At the PBE+D3(BJ) level, GaB₅N₄P₂ [Amm2] shows a volume of 11.6 Å³ per atom. According to optB88-vdW, Mg₂ZnO₃ [I4/mmm] (+0.8% biaxial strain in the (001) plane) has a volume of 9.9 Å³ per atom. According to revPBE, Na₂ZnGeO₄ [Pmm2] has a volume of 11.3 Å³ per atom. As measured, Na2ZnGeO4 (Pc) has a volume of 13.26 Å³/atom (diffraction). According to DFT (PBEsol), hexagonal NiSe [P6₃/mmc] (-2% biaxial strain in the (0001) plane) has a volume of 14.5 Å³ per atom. As measured, unstrained NiSe (P63/mmc) has a volume of 15.51 Å³/atom (diffraction). According to PET-OMat-S (machine-learned potential), bcc Fe [Im-3m] (at 8 GPa) has a volume of 10.7 Å³ per atom. When Fe (Im-3m) at ambient pressure is measured, the volume is 11.73 Å³/atom (diffraction). According to PBEsol+D3(BJ), PbSi2C3 [Imm2] (+1.6% uniaxial strain along [010]) has a volume of 12.4 Å³ per atom. According to DFT (PBEsol), Pb2ZrNbO6 [P4mm] (-1.2% biaxial strain in the (001) plane) has a volume of 13.8 Å³ per atom. At the DFT (PBEsol) level, MgZn₂S₃ [P3m1] shows a volume of 20.3 Å³ per atom. According to SevenNet-0 (machine-learned potential), NbCo₂Ru [P4/mmm] has a volume of 13.0 Å³ per atom. According to DFT (PBE), TaGe [F-43m] has a volume of 25.1 Å³ per atom. At the DFT (PBEsol) level, CaGa₂ [R-3m] shows a volume of 24.0 Å³ per atom. At the MACE-MPA-0 (machine-learned potential) level, Cs₃TlCl₆ [Fm-3m] shows a volume of 40.3 Å³ per atom. According to DFT (PBEsol), Ti2PtZn [P4/mmm] has a volume of 15.1 Å³ per atom. According to MACE-MPA-0 (machine-learned potential), Mg₃MnTe₄ [P-4m2] (+0.75% biaxial strain in the (001) plane) has a volume of 34.3 Å³ per atom. According to rigid-ion Morse (force field), ZrSiO₄ [F-43m] has a volume of 24.4 Å³ per atom. Experiment gives ZrSiO4 (I41/amd) a volume of 10.97 Å³/atom (diffraction). According to DFT (PBE), wurtzite MgO [P63mc] has a volume of 12.2 Å³ per atom. In experiments on MgO (Fm-3m), the volume is 9.28 Å³/atom (77 K, diffraction). According to DFT (r2SCAN), In₂AlP₂As [P3m1] (at 2 GPa) has a volume of 24.1 Å³ per atom. At the DFT (PBEsol) level, CdBe₃SeTe₃ [Pmm2] shows a volume of 23.4 Å³ per atom. According to rev-vdW-DF2, Al₂B₂N₃As [Pmm2] has a volume of 12.9 Å³ per atom. At the DFT (PBE) level, AgBiCrMoO8 [I-4] (-2% biaxial strain in the (110) plane) shows a volume of 13.3 Å³ per atom. According to DFT (PBE), PdAuPb4 [I422] (+2.4% biaxial strain in the (001) plane) has a volume of 26.1 Å³ per atom. At the RPBE level, YPt2 [Fd-3m] shows a volume of 19.3 Å³ per atom. In experiments on it, the volume is 18.22 Å³/atom (diffraction). According to PBE+D3(BJ), 6H-CdI2 [P-3m1] has a volume of 35.6 Å³ per atom. Experimentally, CdI2 (P3m1) has a volume of 35.47 Å³/atom (diffraction). At the DFT-LDA level, TaAl [Cmmm] shows a volume of 16.1 Å³ per atom. According to DFT (PBE), ordered In₀.₅Ga₀.₅As₀.₅Sb₀.₅ [Pmm2] has a volume of 29.8 Å³ per atom. At the SevenNet-l3i5 (machine-learned potential) level, ZnSnAs₂ [R3m] shows a volume of 26.3 Å³ per atom. As measured, ZnSnAs2 (I-42d) has a volume of 25.04 Å³/atom (diffraction). At the DFT (PBEsol) level, YSc₂N₃ [Immm] shows a volume of 12.2 Å³ per atom. At the PBE+D3(BJ) level, HfReS₂Se₂ [P3m1] (-1.5% biaxial strain in the (0001) plane) shows a volume of 20.0 Å³ per atom. According to DFT (PBE), La2Zr2O7 [Fd-3m] (+4.5% uniaxial strain along [001]) has a volume of 14.9 Å³ per atom. As measured, unstrained La2Zr2O7 (Fd-3m) has a volume of 14.35 Å³/atom (diffraction). According to DFT (r2SCAN), AuIn4 [I4/mmm] has a volume of 24.0 Å³ per atom. At the DFT (PBEsol) level, AlTaO₄ [Cmc2₁] shows a volume of 11.9 Å³ per atom. Experimentally, AlTaO4 (C2/m) has a volume of 11.73 Å³/atom (diffraction). According to PET-OMAD-S (machine-learned potential), Al₅BN₆ [R3] (-0.5% biaxial strain in the (0001) plane) has a volume of 9.5 Å³ per atom.